Simulation summary

When w-BN (P63mc) is calculated with PBE, the volume is 6 Å³/atom. In the lab, BN (F-43m) shows a volume of 5.91 Å³/atom (diffraction).

When rhombohedral NaYSe2 (R-3m) (-1.6% biaxial strain parallel to (0001)) is calculated with PBE, the volume is 26 Å³/atom.

When cubic boron monoarsenide (F-43m) (under uniaxial strain of +4.5% in the [111] direction) is calculated with HSE06@PBE, the theoretical smallest direct gap is 3.171 eV. Experiment gives unstrained BAs (zinc blende, F-43m) a smallest direct gap of 4.12 eV (300 K, spectroscopic ellipsometry).

When cubic zinc telluride (F-43m) (-0.5% biaxial strain parallel to (001)) is calculated with Stillinger-Weber (force field), the energy relative to the unstrained cell is 0.305 meV/atom and the mean in-plane stress, positive in tension is -0.344 GPa.

When half-Heusler lithium zinc arsenide (F-43m) is calculated with r2SCAN+rVV10, the theoretical smallest direct gap is 1.261 eV. Experimentally, it has a band gap of 1.51 eV.

When CdCuP (P63/mmc) is calculated with PBE+D3(BJ), the theoretical band gap is 0.0 eV.

When PbFCl-type SrFCl is calculated with PET-OMAD-S+D3(BJ) (machine-learned potential), the volume is 19 Å³/atom. In the lab, it shows a volume of 19.74 Å³/atom (diffraction).

We ran PBEsol on trigonal Nb4Al2CN (P-3m1) (remark: doubtful) and found that its resistivity from phonons at 300 K (in the basal plane) is 21.79 μΩ cm, its resistivity from phonons at 300 K (along c) is 131.3 μΩ cm, its electron-phonon coupling constant λ is 0.610 and its electrons' mean free path at 300 K is 6.273 nm.

We ran PBEsol on B2 ScCu (Pm-3m) and found that its phonon-limited resistivity at 300 K is 21 μΩ cm.

When rock-salt BaS (Fm-3m) (+1% biaxial strain in the (001) plane, other dimensions held) is calculated with r²SCAN, the hole mass (harmonic mean over directions) is 0.636 m_e, the energy relative to the unstrained cell is 2.083 meV/atom and the mean in-plane stress, positive in tension is 1.105 GPa.

When BaAlSiH (P3m1) is calculated with PBEsol, the shear modulus (Hill average) is 41.28 GPa, the Young's modulus (Hill average) is 98.52 GPa, the elastic constant C11 is 136.1 GPa, the elastic constant C12 is 33.40 GPa and the elastic constant C13 is 27.52 GPa.

We ran WC on Ag (Fm-3m) (+1.5% biaxial strain in the (001) plane) and found that its theoretical band gap is 0.0 eV. As measured, unstrained Ag (Fm-3m) has a band gap of 0 eV (a metal, no gap).

When hexagonal LaBr3 (P63/m) is calculated with PBEsol, the bulk modulus is 32 GPa.

We ran vdW-DF-C09 on AuGa2 (Fm-3m) (+3% biaxial strain in the (001) plane, other dimensions held) (remark: doubtful) and found that its energy relative to the unstrained cell is 16.71 meV/atom.

We ran GW (G0W0 from PBEsol) on tetragonal lead titanium oxide (P4mm) (+2.25% biaxial (001) strain at constant perpendicular cell length) and found that its theoretical smallest direct gap is 3.938 eV.

We ran PBE on 3C-carborundum and found that its volume is 11 Å³/atom. Experimentally, SiC (F-43m) has a volume of 10.35 Å³/atom (diffraction).